Computed values

LAK gives PbSi3C2Ge2 (No. 35) (-3% [001] uniaxial strain, lateral dimensions fixed) a theoretical band gap of 0.00 eV.
PBE gives PtMoTe4 (No. 187) ((0001) in-plane biaxial strain of -2%) a theoretical band gap of 0.00 eV.
PBE predicts that HfWN2 (P4/mmm) (on the lattice of HfNbN2) has a theoretical band gap of 0.00 eV.
HSE06 gives Sc3InGa2N6 (No. 156) a theoretical band gap of 2.38 eV.
HSE06@PBE predicts that zinc-blende GaAs (F-43m) (-3% uniaxial strain along [111]) has a theoretical band gap of 0.63 eV. In the lab, unstrained GaAs (F-43m) shows a band gap of 1.43 eV (bulk).
rSCAN predicts that Bh-ordered CoPt (at a pressure of 4 GPa) has a theoretical band gap of 0.00 eV. Measurements on CoPt (phase not stated) at ambient pressure find a band gap of 0 eV (metallic, no gap).
HSE06@PBE predicts that InGaP2 (No. 156) ([11-20]–[1-100] shear strain: +1.5%) has a theoretical band gap of 1.35 eV. Experiment gives InGaP2 (phase not stated) a band gap of 1.83 eV (p-type layer in tandem cell).
HSE06 predicts that TiSi2O6 (No. 5) ((100) in-plane biaxial strain of +1%) has a theoretical band gap of 6.01 eV.
GW (G₀W₀@LDA) gives w-BN (No. 186) a theoretical band gap of 7.02 eV. Measurements on BN (hexagonal, P63/mmc) find a band gap of 6.4 eV (approximate).
PBE gives Na2LiAsO4 (No. 187) (cell parameters taken from Na2LiSbO4) a theoretical band gap of 0.00 eV.
PBE gives Na5Cl3I2 (No. 12) (under biaxial strain of +1% in the (001) plane, other dimensions fixed) a theoretical band gap of 3.45 eV.
HSE06@PBE gives Ga6Al2TeSe7 (No. 156) ((10-10) in-plane biaxial strain of +1%) a theoretical band gap of 1.12 eV.
r²SCAN predicts that SrTiO3 (No. 160) has a theoretical band gap of 2.29 eV. In experiments on SrTiO3 (perovskite, Pm-3m), the band gap is 3.3 eV.
PBEsol gives GaYBN3 (No. 156) a theoretical band gap of 1.31 eV.
PBEsol gives Lu2InGaO6 (No. 187) (remark: doubtful) a theoretical band gap of 2.23 eV.
PBE+D3(BJ) gives Ga2AlN3 (No. 156) (under biaxial strain of +1.6% in the (10-10) plane, other dimensions fixed) a theoretical band gap of 2.21 eV. In the lab, Ga2AlN3 (alloy, P63mc) shows a band gap of 4.09 eV (film, photoluminescence peak).
r²SCAN gives In2GaP2Bi (No. 156) ((0001) in-plane biaxial strain of -1.5%) a theoretical band gap of 0.00 eV.
r²SCAN gives Mo2CrN3 (No. 36) ((001) in-plane biaxial strain of -1.2%) a theoretical band gap of 0.00 eV.
r2SCANh predicts that HgV2P4O14 (No. 2) has a theoretical band gap of 1.62 eV.
GW (G₀W₀@PBE) gives Ge4STe3 (No. 6) (remark: doubtful) a theoretical band gap of 0.25 eV.
LDA+SOC gives Ga2TeSe (No. 8) ([100]–[010] shear strain: +4.5%) a theoretical band gap of 0.00 eV. In experiments on GaTe0.5Se0.5 (alloy, monoclinic, C2/m), the band gap is 1.8 eV (nanostructure, photoluminescence).
PBE predicts that a 2D form of Mo2SeS3 (uniaxial strain of -0.8% parallel to the shortest primitive vector) has a theoretical band gap of 1.78 eV.
r²SCAN predicts that LuGaN2 (No. 123) has a theoretical band gap of 0.00 eV.
PBE gives LaNbO4 (No. 14) a theoretical band gap of 2.16 eV. As measured, LaNbO4 (monoclinic fergusonite, C2/c) has a band gap of 4.35 eV (powder, UV-vis diffuse reflectance).
LAK gives Li2GeTeO6 (No. 146) ((0001) in-plane biaxial strain of +2%) a theoretical band gap of 2.60 eV. As measured, unstrained Li2GeTeO6 (R3) has a band gap of 4.65 eV (powder, diffuse reflectance).
rVV10 predicts that Ti7NiSi8 (No. 8) ((001) in-plane biaxial strain of -4.5%) has a theoretical band gap of 0.00 eV.
PBEsol predicts that cubic GaSb ((001) in-plane biaxial strain of -1%) (remark: doubtful: the gap is so narrow that the bands may be crossed or inverted) has a theoretical band gap of 0.11 eV. Experimentally, unstrained GaSb (zincblende, F-43m) has a band gap of 0.67 eV (300 K).
HSE06@PBE gives GeSi2N4 (No. 11) a theoretical band gap of 5.22 eV.
LAK predicts that Mg4TeO7 (No. 216) ((001) in-plane biaxial strain of -3.6%) has a theoretical band gap of 1.68 eV.
PBE predicts that TaNbS2Se2 (No. 156) has a theoretical band gap of 0.00 eV.
PBE+D3(BJ) predicts that TaWS4 (No. 187) ((0001) in-plane biaxial strain of +1.5%) has a theoretical band gap of 0.00 eV.
HSE06 predicts that Na6PBi (R-3m) (+3.6% biaxial strain in the (0001) plane, other dimensions held) has a theoretical band gap of 0.33 eV.